First-principles data

According to GGA-PBE, ClEuHO in P3m1, trigonal has a magnetic moment per atom of 1.75 μB/atom.

At the r²SCAN level, O4Pd2Sr in I4_1/a, tetragonal shows a formation enthalpy of -1.31 eV atom⁻¹.

At the r²SCAN level, AlCuMn2Ti2 in C2/m, monoclinic shows a largest atomic magnetic moment of 3.26 Bohr magnetons, a Js of 0.49 T, an unsigned degree of spin polarisation at EF of 19 % and an energetic preference for ferromagnetism over the lowest-lying alternative ordering of 29 meV per magnetic atom.

At the r²SCAN level, Al3C4Er2 in P6_3/mmc, hexagonal shows a ρ_calc of 6.56 g/cm³, an energy relative to competing phases of 91 meV atom⁻¹ and a DOS at the Fermi level of 0.23 per eV per atom.

At the r²SCAN+U level, Mn2SiO4 (dimanganese silicate) in I-42d, tetragonal shows a magnetic moment per atom of 0.00 μB/atom.

According to GGA-PBE, CCrGaMn in P6_3mc, hexagonal has a magnetic moment per atom of 0.50 μB/atom.

At the GGA-PBE level, NaGdF4 (sodium gadolinium tetrafluoride) in P3, trigonal shows a theoretical E_gap of 4.59 eV.

At the LDA level, gamma-lithium metaborate (compare: mixture) shows a volume V calculated within the local density approximation (LDA) of 6.90 A^3/atom and an E_f (LDA) of -2.728 eV atom⁻¹. Experiment gives LiBO2 (P21/c) a volume of 9.26 Å³/atom (diffraction) and a formation enthalpy of -246.7 kcal/mol (298 K).

At the r²SCAN level, OsTeSe in Pmn21 shows a magnetic moment per atom of 0.00 μB/atom.

At the r²SCAN level, YPtSn in P-6m2 shows a theoretical E_gap of 0.00 eV.

At the r²SCAN level, Mn2O6Th in P-31m, trigonal shows a mean atomic volume of 11.8 A^3/atom.

At the r²SCAN+U level, Cl6Co2Ni in P-3m1, trigonal shows a ρ_calc of 3.29 g/cm³ and an energy relative to competing phases of 2 meV atom⁻¹.

According to rev-vdW-DF2, CsMoO3 in P4mm, tetragonal has a formation enthalpy of -2.01 eV atom⁻¹.

According to HSE06 with spin-orbit coupling, CuHg2InSe4 in I-42m, tetragonal has a theoretical E_gap of 0.13 eV.

According to GGA-PBE, BaBr3Ca2I3 in P2_1/m, monoclinic has a theoretical smallest direct gap of 3.33 eV.

According to r²SCAN, AlMnSi in P4/mmm, tetragonal (no spin) has a compression modulus of 190 GPa.

At the r²SCAN+rVV10 level, Cl6NaRb2V in Fm-3m, cubic shows a largest atomic magnetic moment of 1.72 Bohr magnetons and a Js of 0.00 T.

According to DD-r²SCANH with spin-orbit coupling, CdMg3S4 in Pmn2_1, orthorhombic has a theoretical E_gap of 4.82 eV.

At the r²SCAN level, GeNaO5Os in C2/c, monoclinic shows a formation enthalpy of -1.59 eV atom⁻¹.

At the r²SCAN level, Be15Ni8Ta6 in Fm-3m, cubic shows a magnetic moment per atom of 0.00 μB/atom.

At the r²SCAN+U level, CoCrFe2O6 in R3, rhombohedral shows a mean atomic volume of 9.6 A^3/atom.

According to r²SCAN+U, Ca2CoO6Ta in P2_1/m, monoclinic has a ρ_calc of 5.95 g/cm³ and an energy relative to competing phases of 37 meV atom⁻¹.

According to r²SCAN+U, F8Mn3V in P2, monoclinic has a mean atomic volume of 12.8 A^3/atom.

According to r²SCAN, NaNpO3 in Im-3 has a magnetic moment per atom of 0.40 μB/atom.